r²SCAN+rVV10 gives hexagonal Cs3NaZr2Te3I6 (space group P6_3/mmc) an average volume per atom of 41.3 Å³ per atom.

r²SCAN+rVV10 predicts that Sr8HO7 (space group Fm-3m) has an average volume per atom of 17.1 Å³ per atom.

r²SCAN+U gives monoclinic K3Ni5O10 (space group Cm) an average volume per atom of 12.2 Å³ per atom.

DFT-r2SCAN gives rhombohedral Ti5Ge2N8 (space group R-3m) an average volume per atom of 10.5 Å³ per atom.

Experiment gives MnF3 (C2/c) a volume of 12.55 Å³/atom (diffraction). DFT-r2SCAN gives rhombohedral MnF3 (space group R-3c) an average volume per atom of 13.5 Å³ per atom.

DFT-r2SCAN gives hexagonal Ni3Pt (space group P6_3/mmc) an average volume per atom of 11.9 Å³ per atom.

r²SCAN+rVV10 gives Au2TeI6 (space group C2/c) an average volume per atom of 38.8 Å³ per atom.

In experiments on Ta2Se (P4/nmm), the volume is 18.67 Å³/atom (diffraction). DFT-r2SCAN gives Ta2Se (space group P4/mmm) an average volume per atom of 19.7 Å³ per atom.

DFT-r2SCAN predicts that monoclinic CsVWO6 (space group Cc) has an average volume per atom of 14.7 Å³ per atom.

DFT-r2SCAN gives monoclinic AlSnF5 (space group P2_1/c) an average volume per atom of 13.8 Å³ per atom.

DFT-HSE06 predicts that rhombohedral Bi2MgTiO6 (space group R3) has an average volume per atom of 12.6 Å³ per atom.

Experiment gives Zn3MoN4 (Pmn21) a volume of 12.33 Å³/atom (295 K, diffraction). DFT-r2SCAN predicts that orthorhombic Zn3MoN4 (space group Pmn2_1) has an average volume per atom of 12.1 Å³ per atom.

DFT-r2SCAN predicts that ScTiCN (space group R3m) has an average volume per atom of 10.8 Å³ per atom.

DFT-r2SCAN gives YNiZnSi2 (space group P4/nmm) an average volume per atom of 15.7 Å³ per atom.

r²SCAN+rVV10 predicts that trigonal LiLa3Y3Al3Te2Se12 (space group P3) has an average volume per atom of 25.7 Å³ per atom.

In the lab, In3S4 (Fd-3m) shows a volume of 22.02 Å³/atom (diffraction). DFT-r2SCAN gives cubic In3S4 (space group P-43m) an average volume per atom of 27.8 Å³ per atom.

As measured, NbO2 (I41/a) has a volume of 11.72 Å³/atom (diffraction). r²SCAN+rVV10 gives monoclinic NbO2 (space group C2/m) an average volume per atom of 11.5 Å³ per atom.

Measurements on ScGa3 (Pm-3m) find a volume of 17.17 Å³/atom (diffraction). DFT-r2SCAN gives L12 ScGa3 (space group Pm-3m) an average volume per atom of 16.9 Å³ per atom.

As measured, ScIr3B (Pm-3m) has a volume of 12.79 Å³/atom (diffraction). revTPSS predicts that ScIr3B (space group Pm-3m) has an average volume per atom of 13.8 Å³ per atom.

DFT-r2SCAN predicts that Na2LiP7 (space group P-1) has an average volume per atom of 24.3 Å³ per atom.

DFT-r2SCAN gives Cu2AuTaTe4 (space group P-42m) an average volume per atom of 27.9 Å³ per atom.

r²SCAN+rVV10 predicts that triclinic In2GaAlSiTe4 (space group P1) has an average volume per atom of 31.3 Å³ per atom.

DFT-r2SCAN gives orthorhombic ordered Hf1.5Zr0.5NbAl (space group Pmmm) an average volume per atom of 19.4 Å³ per atom.

DFT-r2SCAN gives rhombohedral Sc6ZrN7 (space group R-3m) an average volume per atom of 11.5 Å³ per atom.